First-principles data

Task: estimate the GGA-PBEsol result for YAgS2 (P2/m).
Answer: harmonic average of the effective mass of holes over crystal directions 0.413 m0, GH 23.00 GPa, VRH-averaged elastic modulus E 61.39 GPa, ν_VRH 0.335 and polycrystalline longitudinal sound velocity 4.368 km/s

Q: What does DD-r2SCANH+SOC give for HPbSeCl (C2/m) (-1.5% (001) biaxial strain)?
A: The calculated band gap is 2.7 eV.

Task: estimate the r2SCAN meta-GGA result for Ga2B2As3Sb (R3m) (with the lattice vectors of Ga2B2P3Sb).
Answer: minimum optical phonon frequency ω_min at the Γ point (imaginary modes negative) 48.34 cm^-1

Q: What does r2SCAN+D3(BJ) give for HfZrTiS2Se4 (Cm)?
A: The formation energy from the elements is -1.6 eV per atom.

Q: What does GGA-PBEsol give for Lu2ScInN4 (P4/mmm)?
A: The GH is 134.2 GPa, the VRH-averaged elastic modulus E is 324.8 GPa, the C11 is 359.6 GPa, the C12 is 99.44 GPa, the C13 is 98.31 GPa and the C33 is 367.6 GPa.

Task: estimate the PET-MAD-S 1.6 (machine-learned potential) result for LaPdZnGe2 (I-4m2) (+1% (110) biaxial strain).
Answer: total energy per atom referenced to zero strain 1.534 meV/atom and average in-plane normal stress (+ tensile, − compressive) 1.297 GPa

Q: What does GGA-PBEsol give for InCu2Sn4 (R-3m) (+1% (11-20) biaxial strain)?
A: The calculated band gap is 0.0 eV.

Q: What does PBE0 give for ordered In0.8Al0.2Sb (I-4)?
A: The calculated band gap is 1.2 eV.

Q: What does rVV10 give for MgAcSnBr (R-3m)?
A: The B0 is 36 GPa.

Q: What does r2SCAN meta-GGA give for Cu2TeF6 (P-31m) (remark: without LO-TO splitting)?
A: The highest phonon wavenumber at q = 0 (without LO–TO splitting) is 362 cm^-1.

Q: What does r2SCAN+SOC give for ScCo2Al (Fm-3m)?
A: The density of states within about 0.2 eV of the Fermi energy is 0.128 states/eV per atom.

Task: estimate the HISS result for B1 indium monoarsenide ([110] axis strained by -4.5%, remaining dimensions unchanged) (remark: without LO-TO splitting).
Answer: highest phonon wavenumber at q = 0 (without LO–TO splitting) 148 cm^-1
In the lab, unstrained InAs (zincblende, F-43m) shows a highest zone-centre phonon of 217.4 cm⁻¹ (300 K, polarized micro-Raman).

Q: What does r2SCAN meta-GGA give for beta-tungsten diphosphide (-1% (001) biaxial strain)?
A: The d_max from P to its first coordination shell is 2.154 angstrom and the εzz (z normal to the (001) plane) is 0.672 %.

Q: What does r2SCAN meta-GGA give for CaPt4Ag (F-43m)?
A: The atomic volume is 18 A^3/atom.

Task: estimate the GGA-PBEsol result for Al3BAs4 (R3m).
Answer: formation energy from the elements -0.2 eV per atom

Task: estimate the BLYP result for cobalt digermanide (CoGe2) (I4/mcm).
Answer: density of states within about 0.2 eV of the Fermi energy 0.431 states/eV per atom

Q: What does r2SCAN meta-GGA give for K3CdH5 (I4/mcm)?
A: The minimum optical phonon frequency ω_min at the Γ point (imaginary modes negative) is 54.00 cm^-1, the relative permittivity εr (electronic contribution, averaged over directions) is 2.898, the static refractive index n(0) averaged over directions is 1.702 and the birefringence (ne − no) is 0.023.

Q: What does HSE06 hybrid DFT give for Ti2GeO (R-3m)?
A: The density of states within about 0.2 eV of the Fermi energy is 0.518 states/eV per atom and the ⟨vF⟩ is 3.725 10⁵ m/s.

Q: What does rVV10 give for Al2SeSBr2 (P-1) (remark: doubtful: it relaxed to a cell whose proportions differ from the given one's by over 8%; without LO-TO splitting)?
A: The highest phonon wavenumber at q = 0 (without LO–TO splitting) is 468 cm^-1.

Q: What does r2SCAN+D3(BJ)-ATM give for KInO2 (P63/mmc)?
A: The static relative permittivity is 9.

Q: What does PET-MAD-S 1.6 (machine-learned potential) give for NaBaSF (P4/nmm)?
A: The formation energy from the elements is -2.7 eV per atom.

Q: What does mBJ give for Ag2TlPO4 (I-42m)?
A: The harmonic average of the effective mass of holes over crystal directions is 1.868 m0.

Q: What does r2SCAN+rVV10 give for Mg2NiGa3 (Pmm2) (with the lattice vectors of Mg2PdGa3)?
A: The density of states within about 0.2 eV of the Fermi energy is 0.344 states/eV per atom.

Task: estimate the MACE-MPA-0 (machine-learned potential) result for HfV2O (Cmmm).
Answer: minimum optical phonon frequency ω_min at the Γ point (imaginary modes negative) 64.31 cm^-1